Computed values

Task: estimate the PBE result for B-type NiSi₂/Si (1/3 B in plane 0, doping 2.5 × 10²⁰ cm⁻³).
Answer: electron barrier height 0.598 eV, work of separation W_sep 2.41 J m-2, depth of the electron chemical potential in the slab's own bands 0.024 eV and log10 specific contact resistivity, p-type -9.12 Ω cm²

Q: What does PBE give for NaAlSi [P63/mmc]?
A: The crystallographic density Dx is 1.83 g/cc, the E_hull (compound itself excluded from the hull) is 98 meV atom⁻¹ and the atomization energy per atom is 3.03 eV/atom.

Q: What does r2SCAN+rVV10 give for HgO₄S [I4₁/amd]?
A: The net spin moment is 0.00 Bohr magnetons per atom.

Task: estimate the r2SCAN+rVV10 result for Ac₂S₂Te [P3̄m1].
Answer: ΔEf -2.38 eV/atom

Q: What does r2SCAN+rVV10 give for brucite-type H₂MnO₂?
A: The net spin moment is 0.00 Bohr magnetons per atom.

Q: What does r²SCAN give for Hf2CuSi6 [Cmmm]?
A: The ΔEf is -0.25 eV/atom.

Q: What does HSE06 defect energies in mass action give for cadmium-doped GaSe with a dopant concentration of 10^17 cm⁻³, grown at 700 °C and anion share 1 (remark: in holes, at the solubility limit)?
A: The doping limit in cm⁻³ (log10) is 15.49.

Q: What does r²SCAN give for B₂Ir₃Th [P6/mmm]?
A: The crystallographic density Dx is 16.48 g/cc, the E_hull (compound itself excluded from the hull) is 19 meV atom⁻¹, the atomization energy per atom is 7.33 eV/atom and the N(EF) is 0.36 per eV per atom.

Task: estimate the RPBE result for the (101̄2) face of Ho₃PtRu₂ [P3̄m1].
Answer: N adsorption energy (RPBE) -1.44 eV

Task: estimate the r2SCAN+rVV10 result for the (001) face of IInO [Pmmn].
Answer: specific surface energy 0.13 J m-2

Task: estimate the r²SCAN result for the (110) surface of AcPtP [P213].
Answer: specific surface energy 0.96 J m-2

Task: estimate the r2SCAN+rVV10 result for Ac₂RuTl [P4/mmm].
Answer: average volume per atom 29.4 A^3/atom

Task: estimate the PBEsol result for Si: silicon with 1 O and 1 H added, and 1 Si removed, in charge state −1, structure e6172f.
Answer: E − E_initial -0.67 eV

Q: What does r2SCAN+rVV10 give for Ru₂SbSc [Fm3̄m]?
A: The ΔEf is -0.67 eV/atom.

Task: estimate the HSE06 result for HfO₈Te₂Zr [Pnc2].
Answer: calculated direct band gap 4.12 eV

Q: What does r²SCAN give for Ga₂Ni₂RuZn [Amm2]?
A: The ΔEf is -0.35 eV/atom.

Task: estimate the PBE result for the (131) surface of beta-ZrSi [Cmcm].
Answer: specific surface energy 1.88 J m-2

Task: estimate the PET-OMat, on slabs that it relaxed and DFT didn't result for EuCu2Te2 [P-3m1] (face: (0 0 1)).
Answer: mean surface energy γ of the equilibrium morphology, with slab geometries optimised by an ML potential alone 0.13 J m-2, A_hkl/A_total of the dominant {hkl} form in the Wulff construction (MLIP-only slab relaxation) 56 %, equilibrium morphology flatness (slabs optimized with a machine-learning force field alone) 2.03, elongation of the equilibrium crystal habit, based on surface slabs optimised with a machine-learned potential alone 1, Wulff particle sphericity Ψ (slabs relaxed by MLFF only) 0.78 and {001} area fraction of the Wulff shape (slabs relaxed by MLIP only) 44 %

Q: What does HSE06+D3 give for AlGaS₃ [C2/m]?
A: The ΔEf is -1.02 eV/atom.

Q: What does PBEsol give for GeLaPtSi₂ [P4/nmm]?
A: The average volume per atom is 18.5 A^3/atom.

Q: What does r2SCAN+rVV10 give for the (100) face of CsNbO₃ [P1̄]?
A: The valence band maximum below the vacuum level is 4.01 eV.

Q: What does HSE06 defect energies with PBEsol spin-orbit shift give for InSe, doped with 10^15.2 cm⁻³ Cd, grown at 300 °C with anion share 1?
A: The acceptor level above the valence band maximum is 0.137 eV.

Q: What does r2SCAN+rVV10 give for BiGeInO₆ [P312]?
A: The net spin moment is 0.00 Bohr magnetons per atom.

Q: What does r²SCAN give for LiNdO₂ [Pnma]?
A: The ΔEf is -3.00 eV/atom.

Task: estimate the r²SCAN result for Ni2Be4C [I4/mmm].
Answer: net spin moment 0.00 Bohr magnetons per atom

Task: estimate the r²SCAN result for Ca3GeO5 [P4/nmm].
Answer: average volume per atom 14.4 A^3/atom

Q: What does r²SCAN give for F₅TeTl [P2₁/m]?
A: The ΔEf is -2.22 eV/atom.

Task: estimate the r2SCAN+rVV10 result for NaMgScBr6 [C2].
Answer: ΔEf -1.83 eV/atom

Task: estimate the PBE result for fluorite O₂Pa.
Answer: ΔEf -3.55 eV/atom

Task: estimate the r2SCAN+rVV10 result for scheelite-type MoO₄Pb.
Answer: average volume per atom 14.7 A^3/atom
In the lab, it shows a volume of 14.90 Å³/atom (diffraction).

Q: What does PBEsol give for isolated tin in 2-nm-thick HfO₂ atop 1.3-nm-thick SiO₂?
A: The equivalent oxide thickness is 1.75 nm.

Task: estimate the DD-RSH-CAM result for AsS₃TlZn [Cmce].
Answer: calculated band gap energy Eg from DD-RSH-CAM 2.77 eV